- Ni2PtCo3 in I41/amd: PET-OMat-S (machine-learned potential) elastic constant C44 135.3 GPa, Poisson's ratio (Hill average) 0.265, longitudinal speed of sound in a polycrystal 5.038 km/s, transverse speed of sound in a polycrystal 2.848 km/s, elastic Debye temperature 415.3 K
- SrCu2GeO4 in I-42m: DFT (PBEsol) density 5.892 g/cm³, mean distance to the nearest neighbour 1.961 Å, lattice constant a 5.417 Å, lattice constant c 6.749 Å, mean distance from the O site to its 3 nearest neighbours 1.976 Å
- C4H6N6Se3 in C2/c: r2SCAN+rVV10 (remark: doubtful) mean electron effective mass 5.87 electron masses
- GaSc3O in C2/c: DFT (PBEsol) density of states within about 0.2 eV of the Fermi level 0.486 states/eV per atom, energy relative to the Pm-3m structure 128.7 meV/atom
- Pd3SeS5 in R3, under biaxial strain of -2% in the (0001) plane: HSE06+D3(BJ) density of states within about 0.2 eV of the Fermi level 0.116 states/eV per atom
- Fe4TiMg in F-43m: PBEsol+DMFT largest lasting moment of a d shell in the paramagnet 0.898 μB, largest instantaneous moment of a d shell 1.958 μB, mass enhancement of the quasiparticles 2.242
- La2Sb in I4/mmm, under biaxial strain of +3.6% in the (001) plane: PET-OMat-S (machine-learned potential) volume 34.4 Å³ per atom [observed: unstrained La2Sb (I4/mmm): volume = 32.32 Å³/atom (diffraction)]
- wurtzite magnesium sulfide, starting prototype: wurtzite: PET-OMAD-S (machine-learned potential) energy relative to the P3m1 structure -5.08 meV/atom